DFT results

DFT (r2SCAN) gives YAgCd (space group C2/m, No. 12) (on the lattice of YAgAl) a D(E) averaged from about 0.2 eV below to about 0.2 eV above EF of 0.735 states/eV per atom. EAM (force field) gives Ag2CuAl4 (space group R3m) (-1% biaxial strain in the (0001) plane) (remark: doubtful: it relaxed to a cell whose proportions differ from the given one's by over 8%) an energy relative to the unstrained structure of 1.879 meV/atom and an average of the two in-plane principal stresses (tension taken as positive) of -1.868 GPa. Stillinger-Weber (force field) predicts that Hg2Zn3SSe4 (space group R3m) has a volume of 24.3 A^3/atom. rVV10 gives C6H3I3 (space group P212121, No. 19) (at 3 GPa) (remark: doubtful: two programs disagree under rVV10) an electron band mass of 1.23 m_0. DFT (PBEsol) gives NaBaHgBi (space group F-43m, No. 216) a theoretical minimum direct band gap of 0.718 eV. MS1 predicts that ordered TaRuSi0.5Ge0.5 (space group Pm, No. 6) (remark: doubtful: it includes the strain energy of another functional's geometry) has a formation enthalpy of -0.24 eV atom⁻¹. LAK gives CsIBr6 (space group P-1, No. 2) (started as P-1) a theoretical bandgap of 2.09 eV. When unstrained Mg2SiO4 (forsterite, Pnma) is measured, the band gap is 8.8 eV (298 K, approximate value). DFT (r2SCAN) gives Mg2SiO4 (space group P-3m1) (-2.25% uniaxial strain along [1-100]) a theoretical minimum direct band gap of 5.697 eV. DFT (PBEsol) gives W2Mo2Ni (space group P1, No. 1) (+1.5% biaxial strain in the (001) plane) (remark: doubtful: it relaxed to a cell whose proportions differ from the given one's by over 8%) a volume of 14.8 A^3/atom. Experimentally, C14H8S6 (P21/c) at ambient pressure has a volume of 13.42 Å³/atom (298 K, diffraction). PET-OMat-S+D3(BJ) (machine-learned potential) predicts that C14H8S6 (space group P21/c, No. 14) (at 2 GPa) has a volume of 11.5 A^3/atom. DFT (r2SCAN) gives AgCu3Au3In (space group P-6m2, No. 187) (at 6 GPa) a volume of 15.3 A^3/atom. mBJ predicts that MgSc2O4 (space group Cmce, No. 64) has an electron band mass of 1.65 m_0. DFT (PBEsol) gives Li4MnVAs3O12 (space group P1, No. 1) a volume of 12.1 A^3/atom. MACE-MPA-0+D3(BJ) (machine-learned potential) gives TlSeS (space group P21/c, No. 14) (at 3 GPa) a volume of 25.2 A^3/atom. DFT (r2SCAN) gives ordered Hf0.5Ti0.5GeO4 (space group C2/m, No. 12) a modulus of rigidity (Hill average) of 129.1 GPa, a Young's modulus E in the Hill approximation of 328.4 GPa, a Poisson's ratio (Hill) of 0.272, a longitudinal acoustic velocity (polycrystalline average) of 7.875 km s⁻¹ and a polycrystalline transverse sound velocity of 4.408 km s⁻¹. TM gives Au3In4 (space group C2/m, No. 12) a D(E) averaged from about 0.2 eV below to about 0.2 eV above EF of 0.352 states/eV per atom. DFT (r2SCAN) gives Pt2Au3 (space group R-3m) a volume of 16.6 A^3/atom. OFR2 gives LiIn5S4Se4 (space group P-42m, No. 111) a volume of 26.1 A^3/atom. DFT (PBEsol) predicts that Pb3MgS4 (space group P4/mmm, No. 123) (+2% biaxial strain in the (001) plane) (remark: doubtful: the gap is so narrow that the bands may be inverted) has an electron band mass of 0.14 m_0. MACE-MPA-0 (machine-learned potential) gives ordered W0.5Mo0.5IrCo2 (space group Amm2, No. 38) (-1% biaxial strain in the (001) plane) an energy relative to the unstrained structure of 4.759 meV/atom and an average of the two in-plane principal stresses (tension taken as positive) of -6.083 GPa. MACE-MPA-0 (machine-learned potential) gives ordered MnHgSe0.5Te1.5 (space group Cm, No. 8) (remark: without LO-TO splitting) a maximum zone-center phonon frequency (no LO-TO splitting) of 198 cm⁻¹. r2SCAN+D3(BJ) gives Ga5Al3Se5S3 (space group P3m1) (at 4.5 GPa) a volume strain εV of -9.470 %. rMS-RPBEl gives strontium peroxide (space group Pnma, No. 62) (at 10 GPa) (remark: doubtful) a harmonic average of the effective mass of holes over crystal directions of 2.019 m_0. vdW-DF-C09 predicts that CrMn2Fe (space group Fm-3m, No. 225) (remark: doubtful) has a D(E) averaged from about 0.2 eV below to about 0.2 eV above EF of 1.082 states/eV per atom, an average electron speed at the Fermi level of 1.821 10⁵ m/s, a spin polarization near EF of 40.43 % and a maximum local spin moment of 2.296 μ_B.